Computed values

In the lab, IrSi (Pnma) shows a = 5.558, b = 3.211, c = 6.273 Å (diffraction, on the paper's own axes). We ran AM05 on orthorhombic IrSi and found that its lattice parameter a is 5.527 Å, its lattice constant b is 3.197 Å and its c is 6.281 Å.

When YCd4O(BO3)3 in Cm is calculated with r2SCAN+D4, the lattice parameter a is 7.903 Å, the lattice constant b is 15.676 Å, the c is 3.480 Å and the lattice angle β is 99.91 °.

We ran vdW-DF-cx on goslarite (ZnSO$_{4}$·7H$_{2}$O) and found that its K$_{0}$ is 28 GPa.

When ZnCr2O4 in Fd-3m is calculated with PBE0 (remark: the highest polar mode's), the TO phonon wavenumber at the Brillouin zone centre is 611 cm⁻¹.

We ran PBE0 on scheelite-type CaMoO4 in I41/a (remark: the highest polar mode's) and found that its TO phonon wavenumber at the Brillouin zone centre is 816 cm⁻¹.

In experiments on FeSb2O4 (P42/mbc), the volume is 15.60 Å³/atom (diffraction). We ran B3LYP on FeSb2O4 in P42/mbc and found that its volume is 16.9 Å3/atom.

When ZnSb (Pbca) is measured, the bulk modulus is 54.8 GPa (roughly, at 300 K, from ultrasonic elastic constants). When orthorhombic ZnSb in Pbca is calculated with SCAN, the K$_{0}$ is 56 GPa.

When Cs2KMnF6 in Fm-3m is calculated with PBE+U, the K$_{0}$ is 31 GPa.

When TaCl$_{5}$ in C2/m is calculated with B3LYP (remark: it relaxed far from the starting structure), the computed band gap is 4.47 eV.

When Na2ZnGe2S6 in Cc is calculated with RPBE (remark: it relaxed far from the starting structure), the lattice parameter a is 7.696 Å, the lattice constant b is 12.750 Å, the c is 12.104 Å and the lattice angle β is 104.19 °.

Experimentally, Ag2Te (P21/c) has a refractive index of 3.4 (β, long-wavelength limit, reflection and transmission). When β-Ag$_{2}$Te in P2$_{1}$/c is calculated with BLYP (remark: it relaxed far from the starting structure; of the electrons alone, at long wavelengths), the refractive index n is 1.79 and the birefringence Δn is 0.599.

Experimentally, LiBaF3 (Pm-3m) has a = 3.995 Å. We ran r2SCAN+D3 on LiBaF3 in Pm-3m and found that its lattice parameter a is 3.964 Å.

Experiment gives GdFeO3 (Pnma) a formation enthalpy of -1370 kJ/mol, or -2.83 eV/atom (compiled experimental thermochemistry). We ran DFT (LDA) on GdFeO3 in Pnma and found that its formation energy from the elements is -2.69 eV atom⁻¹.

When beta-Na$_{2}$S$_{2}$ is calculated with hybrid DFT (HSE06), the computed band gap is 2.36 eV.

In the lab, GaP (F-43m) shows a formation enthalpy of -100 kJ/mol, or -0.53 eV/atom (298 K, thermochemical tables). We ran DFT-PBEsol on GaP and found that its formation energy from the elements is -0.41 eV atom⁻¹.

Measurements on Au (Fm-3m) find a bulk modulus of 172 GPa (298 K, adiabatic, polycrystalline average). When Au is calculated with revTPSS, the K$_{0}$ is 177 GPa.

As measured, Pb3(B3O7)(NO3) (Pnma) has a volume of 13.46 Å³/atom (293 K, diffraction). We ran RPBE on Pb$_{3}$(B$_{3}$O$_{7}$)(NO$_{3}$) in Pnma (remark: it relaxed far from the starting structure) and found that its volume is 15.7 Å3/atom.

We ran rVV10 on α-spodumene (LiAlSi$_{2}$O$_{6}$) and found that its elastic constant C$_{33}$ is 261 GPa, its elastic constant C$_{44}$ is 95.1 GPa and its elastic constant C$_{66}$ is 70.9 GPa.

When AuI (P42/ncm) is measured, the cohesive energy is 501 kJ/mol (heats of formation). We ran DFT (r2SCAN) on AuI in P4$_{2}$/ncm and found that its cohesive energy (E$_{c}$) is 2.43 eV atom⁻¹.

We ran PBE+U on BaNiF4 in Cmc21 and found that its formation energy from the elements is -3.27 eV atom⁻¹.

As measured, K2Zn(CN)4 (Fd-3m) has a formation enthalpy of -100 kJ/mol (298 K). We ran DFT-PBEsol on spinel-type K$_{2}$Zn(CN)$_{4}$ and found that its formation energy from the elements is -0.08 eV atom⁻¹.

We ran BEEF-vdW on AuCl$_{3}$ in P2$_{1}$/c and found that its computed E$_{g}$ (direct) is 1.30 eV.

As measured, Ba2BiInS5 (Cmc21) has a volume of 27.36 Å³/atom (293 K, diffraction). When Ba$_{2}$BiInS$_{5}$ in Cmc2$_{1}$ is calculated with revPBE, the volume is 29.1 Å3/atom.

When YbVO4 (I41/amd) is measured, the band gap is 3.79 eV (optical absorption). When zircon-type YbVO$_{4}$ is calculated with hybrid DFT (HSE06), the computed E$_{g}$ (direct) is 4.51 eV.

When BiTeI in P3m1 is calculated with HSE06+D3, the volume is 35.6 Å3/atom.

When TiCl$_{4}$ in P2$_{1}$/c is calculated with vdW-DF2, the lattice parameter a is 9.835 Å, the lattice constant b is 6.567 Å, the c is 9.845 Å and the lattice angle β is 102.00 °.

When Li$_{2}$SO$_{4}$·H$_{2}$O in P2$_{1}$ is calculated with DFT (LDA), the computed E$_{g}$ (direct) is 6.00 eV.

As measured, CoSi2 (Fm-3m) has a formation enthalpy of -24.6 kcal/mol (298 K). When fluorite-type CoSi$_{2}$ is calculated with DFT-PBE, the formation energy from the elements is -0.47 eV atom⁻¹.

We ran DFT-PBEsol on Cr3Si-type Mo$_{3}$Al and found that its formation energy from the elements is -0.24 eV atom⁻¹.

In experiments on Cu2CeSi2 (I4/mmm), the bulk modulus is 112 GPa (powder, synchrotron X-ray equation of state in a diamond-anvil cell). When Cu<sub>2</sub>CeSi<sub>2</sub> in I4/mmm is calculated with revTPSS, the K$_{0}$ is 132 GPa.

In the lab, TiO2 (P42/mnm) shows a refractive index of 2.75 (rutile, mean index) and a size of the birefringence of 0.287 (rutile, visible). We ran r2SCAN with independent particles and HSE06's gap, at long wavelengths on rutile TiO$_{2}$ (on the r2SCAN structure) and found that its refractive index n is 2.45 and its birefringence Δn is 0.185.

When danburite (CaSi$_{2}$B$_{2}$O$_{8}$) is calculated with PBE+D3, the electronic contribution to the dielectric constant is 2.84.